Simulation summary

* ThPtSn (F-43m), temperature: 600, carriers: holes, doping: 19: r2SCAN meta-GGA hole mobility μh at 600 K along the second-highest-mobility axis (AMSET) 149 cm² V⁻¹ s⁻¹, relative contribution of polar optical phonons to hole scattering in the pure crystal at 600 K 84 %, 1/τ_POP (holes, pure crystal, 600 K) 18.2 per ps, μh (p = 10¹⁹ cm⁻³, 600 K, AMSET) 116 cm² V⁻¹ s⁻¹, p-type conductivity at p = 10¹⁹ cm⁻³ and 600 K (AMSET) 186 S/cm, maximum p-type power factor along the best axis at 600 K from AMSET 156.1 μW/(cm K²)
* wurtzite ZnO (P63mc): HSEsol, of the electrons alone, at long wavelengths birefringence 0.015, real part of the refractive index 1.943 [experimental value: size of the birefringence 0.016 (zincite, at 589 nm, natural crystal, 99.63% ZnO), refractive index 2 (zincite)]
* orthorhombic Y2TeS2 (Immm): r2SCAN meta-GGA highest principal lattice thermal conductivity (LTC) at 300 K from an r2SCAN phonon BTE calculation 6.08 W/(m K)
* orthorhombic CrFe14Si (Cmmm): r2SCAN+DMFT at 600 K with a fixed double counting relative resistivity variation (assumed scattering rate 1/τ → 0.1/τ) 9 %, paramagnetic PF (DMFT, 600 K) 0.2 μW/(cm K²), paramagnetic DMFT electronic thermal conductivity at 600 K 16.3 W/(m K)
* rhombohedral Mg2MnSnO6 (R3): r2SCAN meta-GGA maximum local magnetic moment 2.52 μB, magnetization 0.00 T, energy of the lowest non-ferromagnetic order relative to the ferromagnetic state -2 meV per magnetic atom
* trigonal Ca2ScO3(01-11) surface (P-3m1): r2SCAN+rVV10 workfunction 3.16 eV
* orthorhombic SmAlO3 (Pnma): PBE0 mean atomic volume 10.4 Å³ per atom [experimental value: volume 10.46 Å³/atom (diffraction)]
* cubic HgP (Pa-3), temperature: 300: r2SCAN meta-GGA lattice thermal conductivity along the c axis at 300 K (BTE, r2SCAN) 1.48 W/(m K)
* monoclinic InNbO4 (P2/c): G0W0 with the Bethe-Salpeter equation (from r2SCAN) (remark: estimated for the indirect exciton, with the direct one at 4.64 eV) calculated optical energy gap from BSE on top of G0W0 4.49 eV
* cubic CaMo2O4 (Fd-3m): Boltzmann equation in r2SCAN+U (remark: without scattering by spins) lattice thermal conductivity anisotropy κ_max/κ_min at 300 K (r2SCAN+U, BTE) 1.00, minimum over directions of the lattice thermal conductivity κl at 300 K from Boltzmann transport using r2SCAN with a Hubbard U correction 13.79 W/(m K), average κ_lat (r2SCAN+U, 300 K) 13.8 W/(m K)
* orthorhombic NbSi2 (Cmcm): r2SCAN meta-GGA total magnetic moment per atom 0.00 μ_B/atom
* B2 IrAl (Pm-3m): r2SCAN meta-GGA direction-averaged CLTE at 300 K (full QHA with r2SCAN) 7.9 ×10⁻⁶ K⁻¹, absolute ratio of negative- to positive-Grüneisen mode contributions to thermal expansion at 300 K, calculated with r²SCAN 0.00 %
* tetragonal CdTl (P4/nmm): r2SCAN+rVV10 signed spin polarisation of the current (majority +, minority −) 0.00 %, root mean square Fermi velocity 11.60 10⁵ m/s, ωp,min over all directions 6.80 eV, bulk resistivity times mean free path, ρ0λ 10.4 10⁻¹⁶ Ω m², best-axis ρλ product 9.4 10⁻¹⁶ Ω m², ρ × λ (worst-case axis) 13.0 10⁻¹⁶ Ω m²
* rhombohedral GeSbTe3 (R3m): vdW-DF-cx mean atomic volume 29.1 Å³ per atom
* orthorhombic GdMgScO4 (Pnma): HSE06 hybrid DFT calculated smallest direct band-gap energy Eg,dir 4.66 eV, calculated energy gap including spin-orbit interaction 4.65 eV
* rhombohedral TlNiAsO4 (R-3): r2SCAN meta-GGA bulk modulus B 53 GPa
* CaGa2Te4 (I422): r2SCAN meta-GGA high-frequency dielectric constant ε∞ (r2SCAN) 8.95
* tetragonal La4Al3O10 (I4/mmm): r2SCAN meta-GGA width of the transparency window above the lowest plasmon 0.08 eV, energy width of the hyperbolic regime 0.34 eV, chroma 6, L* 39, CIE a* 1, yellowness (b*) -5
* tetragonal YCuSb2(201) surface (P4/nmm): r2SCAN meta-GGA (remark: perhaps lowered by a distortion) surface formation energy 0.83 J/m^2
* tetragonal DyIr2Si2(105) surface (I4/mmm): r2SCAN meta-GGA workfunction 4.05 eV
* orthorhombic LaZrO2N (Pnma): Boltzmann equation in r2SCAN relative coherence contribution to the lattice thermal conductivity at 300 K (BTE, r2SCAN) 16.77 %, ratio of largest to smallest principal lattice thermal conductivity at 300 K from the phonon Boltzmann equation at the r²SCAN level 1.36, smallest principal value of the lattice thermal conductivity tensor at 300 K from the Boltzmann transport equation with r²SCAN 3.08 W/(m K), mean fractional phonon linewidth at T = 300 K from r²SCAN Boltzmann transport calculations 3.58 %, isotropic average of the lattice thermal conductivity tensor at 300 K (Boltzmann transport, r2SCAN meta-GGA) 3.58 W/(m K)
* tetragonal Mg4Ni (I4/m): r2SCAN+rVV10 G 33 GPa, E 81 GPa
* In4Sb3As (P-43m): r2SCAN+rVV10 T_vis (daylight, 10 nm thick film) 34 %, Q_LSP (−ε′/ε″) at 532 nm 0.00, optical reflectivity at a wavelength of 532 nm 39 %, polarization-dependent reflectance difference (532 nm) 0 points
* orthorhombic La2(CN2)NCl (Cmmm): r2SCAN+rVV10 crystallographic density Dx 4.84 g/cc, E_hull (compound itself excluded from the hull) -95 meV per atom, cohesive energy of the solid 6.20 eV per atom
* orthorhombic Ag2CdGeS4 (Pna21): HSE06 hybrid DFT E_f -0.46 eV per atom
* tetragonal HgCd4Ga2Se8 (I-4m2), temperature: 300: r2SCAN+rVV10 highest principal lattice thermal conductivity (LTC) at 300 K from an r2SCAN phonon BTE calculation 1.98 W/(m K), mean κ_lat at 300 K with no phonon–isotope scattering (r2SCAN phonon BTE) 1.77 W/(m K), 4ph scattering rate Γ_4ph normalised by the total rate for heat-carrying modes at 300 K (BTE with r2SCAN force constants) 20.8 %, r2SCAN BTE mean free path Λ50 at 50% thermal conductivity accumulation at 300 K 43.8 nm, r2SCAN phonon thermal conductivity in the a direction at 300 K from Boltzmann transport theory 1.64 W/(m K), κ_lat,b (300 K, BTE, r2SCAN) 1.64 W/(m K)
* AlSe (R3m): r2SCAN+D4 mean atomic volume 25.1 Å³ per atom
* Heusler Co2FeSn (Fm-3m): r2SCAN meta-GGA lowest plasma energy Ep over electric-field directions 6.06 eV, Ep,mid/Ep,max of the three principal plasma energies 1, flat-surface absorptance averaged over the solar spectrum 41 %, T_vis (daylight, 10 nm thick film) 27 %, Q_LSP (−ε′/ε″) at 633 nm 0.24, optical reflectivity at a wavelength of 633 nm 64 %
* AlSnF5 (Immm), (011) surface: r2SCAN+rVV10 IP 5.89 eV
* rhombohedral GaAlAsP (R3m): r2SCAN meta-GGA calculated smallest direct band-gap energy Eg,dir 1.75 eV
* rhombohedral Co3In2S2 (R-3m): r2SCAN meta-GGA Q_LSP (−ε′/ε″) at 633 nm 0.00, optical reflectivity at a wavelength of 633 nm 48 %, average interband ε2 from 800 to 2500 nm 21.8, average C_abs/V of a small sphere in water (λ = 700–1350 nm) 3.9 μm² per μm³, average C_abs/V of a small sphere in water (λ = 400–700 nm) 13.8 μm² per μm³
* monoclinic K2Sb3Te6 (C2/m): r2SCAN+rVV10 E_f -0.44 eV per atom